How well do first-principles methods describe C5H5NCl2 (P21/m)?

Volume
- calculated, r²SCAN+rVV10: 11.59 Å³/atom
- measured: 12.09 Å³/atom (173 K, diffraction)